{"formula": "HfTiC2", "sg": "R-3m", "xc": "DFT (r2SCAN)", "bulk modulus [GPa]": 250}
{"formula": "Tl2Hg2Cd4Te7", "sg": "Cm", "xc": "r²SCAN+rVV10", "net moment [μB per atom]": 0.00}
{"formula": "Y2Ti3B2", "sg": "P6_3/mmc", "xc": "DFT (r2SCAN)", "density [g/cm³]": 4.74, "energy above competing phases [meV/atom]": 290, "cohesive energy [eV/atom]": 5.17, "states at Fermi level [per eV per atom]": 0.61}
{"formula": "ZrCoB2", "sg": "Pnma", "xc": "a learned potential, on a structure that the potential relaxed and DFT didn't", "volume by a learned potential, on a structure that it relaxed and DFT didn't [Å³ per atom]": 10.32, "formation energy by a learned potential, on a structure that it relaxed and DFT didn't [eV per atom]": -0.666, "energy above rivals by a learned potential, on a structure that it relaxed and DFT didn't [meV per atom]": 146}
{"formula": "ThSb", "sg": "Pm-3m", "xc": "DFT (r2SCAN)", "volume [Å³ per atom]": 29.1, "measured": "ThSb (Fm-3m): volume = 31.52 Å³/atom (diffraction)"}
{"formula": "K2HfO3", "sg": "Pnma", "xc": "DFT (r2SCAN)", "volume [Å³ per atom]": 17.6}
{"formula": "LaCeAl2O6", "sg": "I-42m", "xc": "DFT (r2SCAN)", "volume [Å³ per atom]": 10.8}
{"formula": "NdCrO3", "sg": "Pnma", "xc": "r²SCAN+U", "bulk modulus [GPa]": 193}